Simulation summary

When FeS₄Sb₂ [Pnma] (at 3 GPa) is calculated with PET-OMAD-S (machine-learned potential), the volume is 18 Å³ per atom. Measurements on FeS4Sb2 (Pnma) at ambient pressure find a volume of 21.65 Å³/atom (diffraction).
When C₂Cr₂Dy [C2/c] is calculated with DFT-PBE, the volume is 12 Å³ per atom.
We ran DFT-PBEsol on CdMgO₃Zn [Cm] (+3% uniaxial strain along [001]) and found that its volume is 13 Å³ per atom.
We ran PET-OMAD-S (machine-learned potential) on Cl₆CuK₂La [Fm-3m] (at 8 GPa) and found that its volume is 24 Å³ per atom.
When RuNiCu2 [P4/mmm] is calculated with PET-OMat-S (machine-learned potential), the volume is 12 Å³ per atom.
When WMoP2Br2 [P-6m2] (at 0.5 GPa) is calculated with rev-vdW-DF2, the volume is 18 Å³ per atom.
When β-lead fluoride is calculated with BLYP, the volume is 18 Å³ per atom. As measured, it has a volume of 18.02 Å³/atom (diffraction).
We ran PBE+D3(BJ) on β-quartz germanium dioxide [P6₂22] and found that its volume is 17 Å³ per atom. Experiment gives GeO2 (P42/mnm) a volume of 9.26 Å³/atom (diffraction).